| crystal | symmetry | case | method | remark | result | measured |
|---|---|---|---|---|---|---|
| tetragonal ZnBeS2 | I-42d, #122 | - | HSE06 hybrid DFT | - | calculated bandgap 4.1 eV | - |
| orthorhombic AgCd2GaS4 | Pmn21, #31 | - | HSE06+D3 | - | calculated bandgap 2.3 eV | band gap 2.28 eV (single crystal, 297 K, optical absorption edge) |
| cubic MnO | Fm-3m, #225 | temperature: 300 | PET-OMat, anharmonic (SCPH), static frequency at 300 K, on a structure that the potential relaxed and DFT didn't | - | static frequency of the lowest-lying zone-centre optic mode at room temperature by SCPH with a machine-learning interatomic potential 248 1/cm | - |
| tetragonal AgAlGeTe4 | I-4, #82 | temperature: 600, bands: hse06, carriers: holes, doping: 19 | strained cells' stresses (r²SCAN+rVV10) | - | longitudinal modulus used as AMSET input 58 GPa | - |
| zinc-blende MnSe | F-43m, #216 | - | r²SCAN, Reuss's bound at 300 K | - | r2SCAN Reuss-averaged bulk modulus at room temperature 51.4 GPa | - |
| Ca3Sb2 | P213 | - | r²SCAN+rVV10 | - | total magnetic moment per atom 0.0 Bohr magnetons per atom | - |
| ScTe3 | P21/m | - | r2SCAN meta-GGA | - | total magnetic moment per atom 0.0 Bohr magnetons per atom | - |
| hexagonal LiSrP | P63/mmc, #194 | (11-20)-oriented surface | r²SCAN+rVV10 | - | surface energy σ 0.9 J/m² | - |
| trigonal Mg3Ge2Te6 | P-31c, #163 | temperature: 300 | HSE06 hybrid DFT | - | κL along the highest-κL direction (BTE, HSE06, 300 K) 1.45 W/mK; average lattice thermal conductivity without isotope scattering at room temperature from the Boltzmann transport equation using HSE06 1.24 W/mK; 4-phonon scattering normalised by total scattering for heat-transporting modes at room temperature (phonon Boltzmann equation, HSE06 hybrid DFT) 9.5 %; cutoff MFP giving half of the total lattice thermal conductivity at room temperature by the BTE with the HSE06 hybrid functional 24.2 nm; lattice contribution to the a-axis thermal conductivity at room temperature (HSE06 + BTE) 1.45 W/mK; phononic thermal conductivity κph parallel to the crystallographic b axis at room temperature from the BTE at the HSE06 level 1.45 W/mK | - |
| orthorhombic GeS | Pnma, #62 | (001)-oriented surface | r²SCAN+rVV10 | - | surface energy σ 0.4 J/m² | - |
| trigonal BeGaNS | P3m1, #156 | - | HSE06 with spin-orbit coupling where it matters, over all directions | - | conduction-band effective mass 0.39 m0 | - |
| cubic LiAlSi | F-43m, #216 | - | Boltzmann equation in r²SCAN | - | relative coherence contribution to the lattice thermal conductivity at room temperature (BTE, r2SCAN) 1.00 %; r2SCAN Boltzmann-transport lattice thermal conductivity anisotropy (highest/lowest direction) at room temperature 1.00; minimum principal component of κph(300 K) from the BTE at the r²SCAN level 20.19 W/mK; average phonon broadening relative to mode frequency at room temperature from the BTE with the r2SCAN functional 0.70 %; avg. lattice thermal conductivity (LTC) at room temperature with the r2SCAN meta-GGA 20.19 W/mK | - |
| tetragonal ScGeTe | P4/nmm, #129 | - | r²SCAN+rVV10 | - | shear elastic modulus 45 GPa; elastic modulus 111 GPa | - |
| trigonal Y3NiRh2 | P-3m1, #164 | (12-32)-oriented surface, no spin | r2SCAN meta-GGA | - | work function φ 3.1 eV | - |
| monoclinic TlNbI3Br2Cl | Cc, #9 | (11-3)-oriented surface | r²SCAN+rVV10 | may be polar | surface energy σ 0.2 J/m² | - |
| rhombohedral MgAl2SiO6 | R3, #146 | (11-26)-oriented surface | r2SCAN meta-GGA | - | surface energy σ 1.8 J/m² | - |